{"compound": "TiVSi2", "space_group": "Immm", "method": "vdW-DF-cx", "volume per atom [Å³ per atom]": 13.7}
{"compound": "orthorhombic Hf3Ni2Si3", "space_group": "Cmcm", "method": "GGA-PBE", "volume per atom [Å³ per atom]": 15.3, "expt.": "volume 15.35 Å³/atom (diffraction)"}